Simulation summary

At the DFT-LDA level, TaSiCSn (Pmm2, No. 25) (remark: doubtful) shows a density of states within about 0.2 eV of the Fermi energy of 0.541 states/eV per atom.
At the PW91 level, Bi<sub>3</sub>Ca (Pm-3m, No. 221) shows a ΔE<sub>f</sub> of -0.4 eV atom⁻¹.
According to DFT (PBEsol), barium aluminum tantalate (Fm-3m, No. 225) (initial symmetry R-3) has a VRH shear modulus G of 104.6 GPa, a Young's modulus (Voigt–Reuss–Hill average) of 261.9 GPa, an elastic stiffness constant C<sub>11</sub> of 275.1 GPa, an elastic stiffness constant C<sub>12</sub> of 126.1 GPa and an elastic stiffness constant C<sub>44</sub> of 131.4 GPa.
According to PET-OMat-S (machine-learned potential), SrEuAl8 (Cmmm) has a VRH shear modulus G of 25.19 GPa and a Young's modulus (Voigt–Reuss–Hill average) of 65.74 GPa.
According to PET-OMat-S (machine-learned potential), Co<sub>4</sub>Ir<sub>2</sub>TaW (Amm2, No. 38) has an atomic volume of 13 A^3/atom.
According to GFN1-xTB (tight binding), Nb<sub>3</sub>WS<sub>7</sub>Se (P3m1, No. 156) has a lowest ω<sub>opt</sub>(Γ) (< 0 if imaginary) of -40.27 cm^-1.
At the DFT (PBEsol) level, Ga<sub>4</sub>PAs<sub>2</sub>Sb (Cm, No. 8) shows a ΔE<sub>f</sub> of -0.3 eV atom⁻¹.
At the vdW-DF-C09 level, boron nitride (P6<sub>3</sub>/mmc, No. 194) (under biaxial strain of -1% in the (0001) plane) shows a calculated smallest direct gap of 3.624 eV. Experiment gives BN (hexagonal (layered), P63/mmc) a smallest direct gap of 6.42 eV (film, 300 K, photocurrent excitation spectroscopy).
At the HSE06@PBE level, dolomite-type MgCdC2O6 (R-3) (-0.5% biaxial strain in the (0001) plane) shows a calculated band gap of 5.4 eV.
According to MACE-MPA-0 (machine-learned potential), SnTi<sub>2</sub>PbO<sub>6</sub> (P4/mmm, No. 123) has a bulk modulus of 181 GPa.
At the r2SCAN+rVV10 level, chromium gallium carbide MAX phase (P6<sub>3</sub>/mmc, No. 194) (ε_[1-100] = +3%, uniaxial) shows a density of states within about 0.2 eV of the Fermi energy of 0.763 states/eV per atom.
According to DFT (PBE), PbZr<sub>3</sub>Hf<sub>2</sub> (P-6m2, No. 187) has a density of states within about 0.2 eV of the Fermi energy of 0.755 states/eV per atom.
According to WC, Zn3Sb2 (Pn-3m) has an atomic volume of 25 A^3/atom.
According to DFT (PBEsol), SnGeSi<sub>2</sub>O<sub>8</sub> (Immm, No. 71) has a bulk modulus of 248 GPa.
At the DFT (PBEsol) level, MnPt (R-3m, No. 166) (remark: not the ground state) shows a density of states within about 0.2 eV of the Fermi energy of 1.014 states/eV per atom, an average v<sub>F</sub> of 3.665 10⁵ m/s, a spin polarisation of the electronic states near the Fermi level of 11.02 %, a VRH shear modulus G of 61.72 GPa, a Young's modulus (Voigt–Reuss–Hill average) of 165.9 GPa and a maximum local spin moment of 3.543 Bohr magnetons. In the lab, MnPt (P4/mmm) shows an ordered moment of 4.3 μB (powder, for Mn, 295 K, neutron diffraction).
According to GW (G₀W₀@PBE), ordered Mg<sub>0.5</sub>Zn<sub>0.5</sub>O (P3m1, No. 156) (under biaxial strain of +3% in the (0001) plane) has a calculated band gap of 3.5 eV. In experiments on Mg0.5Zn0.5O (alloy), the band gap is 4.5 eV (film, metastable solid solution).
At the RPBE level, sodium antimonide (Pmm2, No. 25) (ε_[010] = +2.4%, uniaxial) (remark: doubtful) shows a density of states within about 0.2 eV of the Fermi energy of 0.224 states/eV per atom and an average v<sub>F</sub> of 6.642 10⁵ m/s.
According to MACE-MPA-0 (machine-learned potential), ordered Hf<sub>0.5</sub>Zr<sub>0.5</sub>O<sub>2</sub> (P-4m2, No. 115) (remark: without LO-TO splitting) has a top zone-centre optical mode of 630 cm^-1.
According to rev-vdW-DF2, Nb3ReS8 (P-6m2) (at 1.5 GPa) has a calculated band gap of 0.0 eV.
At the DFT (r2SCAN) level, Cu (Fm-3m) shows an atomic volume of 11 A^3/atom. In experiments on it, the volume is 11.81 Å³/atom (diffraction).
At the PBE+D3(BJ) level, a sheet of Al<sub>4</sub>TeSe<sub>2</sub>S shows an electron effective mass m* of 0.46 mₑ.
At the PET-MAD-S 1.6 (machine-learned potential) level, ordered GaP<sub>0.5</sub>Sb<sub>0.5</sub> (R3m, No. 160) (under biaxial strain of -2.4% in the (11-20) plane) shows an energy relative to the unstrained structure of 12.36 meV atom⁻¹ and an average in-plane stress (tensile positive) of -3.450 GPa.
According to DFT-LDA, NiAuO<sub>2</sub> (P6<sub>3</sub>/mmc, No. 194) (ε_[1-100] = -3%, uniaxial) has a density of states within about 0.2 eV of the Fermi energy of 0.621 states/eV per atom, a spin polarisation of the electronic states near the Fermi level of 33.81 % and a maximum local spin moment of 0.338 Bohr magnetons.
At the DFT (PBE) level, Hf2TiNbN4 (Cmmm) (+0.5% biaxial strain in the (001) plane) shows a density of states within about 0.2 eV of the Fermi energy of 0.405 states/eV per atom.
At the PET-OMat-S (machine-learned potential) level, Sn<sub>5</sub>Ge<sub>3</sub>Si<sub>4</sub> (P3m1, No. 156) (-4.5% uniaxial deformation along [1-100], cell otherwise fixed) shows an energy relative to the unstrained structure of 16.55 meV atom⁻¹ and a uniaxial stress (+ tensile, − compressive) of -4.279 GPa.
At the SevenNet-l3i5 (machine-learned potential) level, Cd₄TeSeS₂ (Cm) shows a ΔE<sub>f</sub> of -0.6 eV atom⁻¹.
At the DFT (PBEsol) level, β-germanium nitride shows a lattice parameter a of 8.057 Å, a c-axis length of 3.085 Å, a mass density of 5.246 g/cm^3, a nearest-neighbor distance averaged over all atoms of 1.837 Å, a shortest Ge–neighbor distance in the first coordination shell of 1.835 Å and a longest center-to-vertex distance in the Ge coordination polyhedron of 1.850 Å. In experiments on it, a = 8.032, c = 3.078 Å (β). In experiments on Ge3N4 (phase not stated), the density is 5.25 g/cm³ (300 K).
At the optB88-vdW level, a sheet of TiSeTe (remark: doubtful: it includes the strain energy of another functional's geometry) shows a ΔE<sub>f</sub> of -0.9 eV atom⁻¹.
According to PET-MAD-S 1.6 (machine-learned potential), MgCd<sub>2</sub>S<sub>2</sub>Se (Imm2, No. 44) has an atomic volume of 26 A^3/atom.
At the PBE+U level, CoAuPO<sub>4</sub> (Cmcm, No. 63) shows a lattice parameter a of 5.498 Å, a cell parameter along the b axis of 8.870 Å and a c-axis length of 6.771 Å.
At the DFT (PBE) level, lutetium tantalate (P-4m2, No. 115) (at 4.5 GPa) shows a calculated smallest direct gap of 2.974 eV.
According to DFT (PBEsol), calcium metaantimonate (P-31m, No. 162) (in the PbSb<sub>2</sub>O<sub>6</sub> lattice) has a nearest-neighbor distance averaged over all atoms of 2.079 Å and a Ca-site bond length averaged over the 6 nearest neighbours of 2.519 Å.